Calculated properties

We ran DFT (r2SCAN) on ZrSn2GeS4Se4 (C2) and found that its volume is 30.0 Å³/atom. When CsCdCl3 (P63/mmc) is measured, the optical gap is 4.75 eV (optical absorption). When cubic CsCdCl3 (Pm-3m) is calculated with PW91, the calculated smallest direct gap is 2.373 eV.